Al4Zr2TiO12 in No. 148 | SevenNet-l3i5 (machine-learned potential) | V/N 10 A^3/atom
Y10FeNiTe8 in No. 83 | r2SCAN | V/N 29 A^3/atom
CdAlAsS in No. 160 | HSE06 | V/N 24 A^3/atom
Mg2Cd4S2Te3Se in No. 5 | LDA | V/N 23 A^3/atom
TiPt8 in No. 139 | PET-OMAD-S (machine-learned potential) | V/N 15 A^3/atom; vs expt.: volume = 14.96 Å³/atom (diffraction)
FeCoPt5Ni3 in No. 8 | PET-OMat-S (machine-learned potential) | V/N 13 A^3/atom
LiNaPb2Br4Cl2 in P1 | r2SCAN | V/N 30 A^3/atom
K2LiScCl6 in No. 87 | r2SCAN+rVV10 | V/N 24 A^3/atom
V4Ru3Co in No. 123 | PBEsol | V/N 13 A^3/atom
Ga2TeSe2 in P1 | PBEsol | V/N 27 A^3/atom; vs expt.: Ga2TeSe2 (I41md): volume = 28.26 Å³/atom (diffraction)
VPd in No. 123 | r2SCAN | V/N 14 A^3/atom
ZrAu2Al in No. 194 | EAM (force field) | V/N 20 A^3/atom
In6HgTe4 in No. 2 | PBEsol | V/N 30 A^3/atom
Ti4MoN4 in I4/m | PET-OMat-S (machine-learned potential) | V/N 11 A^3/atom
Mg4Zn2CoNiF16 in No. 2 | SevenNet-0 (machine-learned potential) | V/N 12 A^3/atom
BaAgSb in I41md | PBEsol | V/N 31 A^3/atom; vs expt.: BaAgSb (P63/mmc): volume = 30.99 Å³/atom (diffraction)